With r²SCANh, of the electrons alone, at long wavelengths, we obtain for CdZnSi$_2$As$_4$ (space group I$\bar{4}$, No. 82) a Δn of 0.005 and a refractive index (RI) of 3.226.

Calculations on LaScO$_3$ (space group I4/mcm, No. 140) with r²SCAN, of the electrons alone, at long wavelengths yield a Δn of 0.134 and a refractive index (RI) of 2.187. Experimentally, LaScO3 (Pnma) has a refractive index of 2.11 (film, ellipsometry at 400 nm).

Calculations on M-YTaO$_4$ (space group C2/c, No. 15) with r²SCAN, of the electrons alone, at long wavelengths yield a Δn of 0.118 and a refractive index (RI) of 2.071.

With r²SCAN, of the electrons alone, at long wavelengths, we obtain for CsNbO2F2 (space group Pc) a Δn of 0.301 and a refractive index (RI) of 1.822.